Calculated properties

formula, symmetry, system, functional, remark, result, lab value
Mo2PbSrO8, I-4, -, GGA-PBEsol, -, electron effective mass 1.67 mₑ, -
CuGaTe2, Pm, +1.6% biaxial strain in the (001) plane, HSE06+D3(BJ), -, theoretical band gap 0.53 eV, unstrained CuGaTe2 (I-42d): band gap 1.24 eV (at about 300 K)
AlZr6Mg, Amm2, -, GGA-PBEsol, -, ΔEf -0.16 eV atom⁻¹, -
Cr3Nb3C2N4, P3m1, -, r2SCAN meta-GGA, -, theoretical band gap 0.00 eV, -
Sr2Pd4As3Pb, P-4m2, -2.25% biaxial strain in the (110) plane, GGA-PBEsol, -, average volume per atom 20.3 Å³ per atom, -
MoWO6, P3m1, -, sX-LDA, -, theoretical lowest direct bandgap 2.798 eV, -
Ga3Pd2Gd, P6/mmm, on the lattice of GdPd2Al3, GGA-PBEsol, -, theoretical band gap 0.00 eV, -
AlNi3Mn4, Immm, -, PBEsol+DMFT, -, maximum long-time d-shell magnetic moment in the paramagnetic phase 1.623 Bohr magnetons; largest unscreened (instantaneous) d-shell local moment 2.527 Bohr magnetons; mass enhancement factor 2.550, -
Pb3FeMn2, Cmmm, -, DFT-LDA, -, average volume per atom 18.4 Å³ per atom, -
SnSc5ZrMg, Amm2, -, r2SCAN meta-GGA, -, average volume per atom 23.2 Å³ per atom, -
GaCrVC, P6_3mc, -, r2SCAN meta-GGA, -, average volume per atom 11.4 Å³ per atom, -
Cu2InSn, Amm2, -, r2SCAN meta-GGA, -, ΔEf 0.05 eV atom⁻¹, -
Ag4Au2Pt, Cmmm, -, MS1, -, ΔEf 0.02 eV atom⁻¹, -
AuIrBa2, R3m, "+2.4% biaxial strain in the (0001) plane, other dimensions held", mTASK, "doubtful: the average over energy may be far from the value at the Fermi level itself, and can even change the other way", density of states within about 0.2 eV of the Fermi energy 0.547 states/eV per atom, -
InSiO3, P-31m, -1% uniaxial strain along [1-100], TPSSh, -, theoretical band gap 2.99 eV, -
BiGaO2S, P4mm, -, RS-DDH, -, theoretical lowest direct bandgap 3.464 eV, -